| Crystal | Space group | Case | experiment | Method | Remark | Result |
|---|---|---|---|---|---|---|
| Y2Al3B3N8 | Pm | - | - | r2SCAN | - | mean distance from the Y site to its 4 nearest neighbours 2.186 Å |
| Zr$_{2}$TiPtSi$_{4}$ | Pm | +1% biaxial strain in the (001) plane | - | r2SCAN | - | lattice constant a 5.067 Å; lattice constant b 3.774 Å; lattice constant c 7.130 Å; density 6.577 g/cm³; mean distance to the nearest neighbour 2.514 Å; longest distance from Pt to its first shell of neighbours 2.645 Å |
| CsCdBr$_{3}$ | Pm-3m | on the lattice of CsPbBr3 | - | r2SCAN | - | bulk modulus 9 GPa |
| Ag$_{2}$CeAs$_{2}$ | P-3m1 | -1.5% biaxial strain in the (10-10) plane, other dimensions held | - | PET-OMat-S+D3(BJ) (machine-learned potential) | without LO-TO splitting | highest zone-center phonon frequency 201 cm-1 |
| ordered MoSe$_{0.5}$S$_{1.5}$ | - | ultrathin sheet, -0.8% uniaxial strain along a shortest lattice vector | - | GFN1-xTB (tight binding) | - | hole mass (harmonic mean over directions) 1.401 m_e; energy relative to the unstrained cell 0.498 meV/atom; uniaxial stress, positive in tension -0.645 N/m |
| MgNiS2 | Fd-3m | on the lattice of MnNiS2 | - | LDA | doubtful | largest spin moment on one atom 0.281 μB |
| HgBr$_{2}$ | P4$_{2}$/nmc | -3% biaxial strain in the (001) plane | - | rev-vdW-DF2 | - | energy relative to the unstrained cell 3.368 meV/atom; mean in-plane stress, positive in tension -0.547 GPa |
| TiCl$_{4}$ | P2/c | on the lattice of ZrCl4 | - | PBE+D3(BJ) | doubtful | mean electron effective mass 5.71 m_e |
| InTaO$_{4}$ | Cmmm | +1% biaxial strain in the (100) plane | - | PBE | - | lowest optical phonon at the zone centre (negative if imaginary) -77.17 cm⁻¹; mean electronic relative permittivity 5.036; long-wavelength refractive index (mean over directions) 2.244 |
| BaSrTi2O6 | Fm-3m | -3% uniaxial strain along [111] | - | CHGNet 0.3.0 (machine-learned potential) | - | energy relative to the unstrained cell 8.342 meV/atom; uniaxial stress, positive in tension -7.215 GPa |
| Pt2Ge | P63/mmc | at 20 GPa | - | r2SCAN | doubtful | lattice constant c 5.516 Å |
| TaMoC$_{2}$ | P4/mmm | - | - | optB86b-vdW | - | elastic Debye temperature 624.1 K |
| Ga$_{2}$AlNP$_{2}$ | Imm2 | - | - | PET-OMat-S (machine-learned potential) | without LO-TO splitting | highest zone-center phonon frequency 494 cm-1 |
| InAu$_{3}$O$_{2}$ | R-3m | - | - | SevenNet-0 (machine-learned potential) | doubtful: it relaxed to a cell whose proportions differ from the given one's by over 8%; without LO-TO splitting | highest zone-center phonon frequency 710 cm-1 |
| ordered Zr$_{0.5}$Hf$_{0.5}$O$_{2}$ | P-4m2 | - | - | PBE | - | lattice constant a 3.605 Å; lattice constant c 5.255 Å; density 8.113 g/cm³; mean distance to the nearest neighbour 2.072 Å |
| AlB$_{2}$Sb$_{2}$P | P3m1 | - | - | PBEsol | - | calculated band gap 0.00 eV |
| Zn$_{2}$HfGeO$_{6}$ | R3 | - | - | SevenNet-l3i5 (machine-learned potential) | - | lowest optical phonon at the zone centre (negative if imaginary) 74.35 cm⁻¹ |
| Pb$_{2}$ZrTiO$_{6}$ | R3m | - | - | rSCAN | - | calculated smallest direct gap 3.097 eV |
| ThB$_{6}$ | Pm-3m | -0.8% biaxial strain in the (001) plane | unstrained ThB6 (Pm-3m): volume 9.94 Å³/atom (diffraction) | r2SCAN+SOC | - | volume 9.8 Å³/atom |
| beta-FeB | - | +1.2% biaxial strain in the (100) plane | unstrained FeB (Pnma): volume 8.23 Å³/atom (300 K, diffraction) | MACE-MPA-0 (machine-learned potential) | - | volume 7.9 Å³/atom |
| La$_{3}$LuO$_{6}$ | Pm | +5.4% shear strain between [001] and [010] | - | HSE06@PBE | - | calculated smallest direct gap 5.920 eV |
| Na2Te3 | Cmce | - | - | PBEsol | without LO-TO splitting | highest zone-center phonon frequency 157 cm-1 |
| BaSrZr$_{2}$O$_{6}$ | Amm2 | +3% shear strain between [010] and [001] | - | PBE | - | calculated band gap 3.42 eV |
| Cs$_{3}$La$_{3}$Si$_{2}$I$_{4}$ | Cc | +1% biaxial strain in the (001) plane | - | PBE | - | energy relative to the unstrained cell 0.821 meV/atom; mean in-plane stress, positive in tension 0.283 GPa |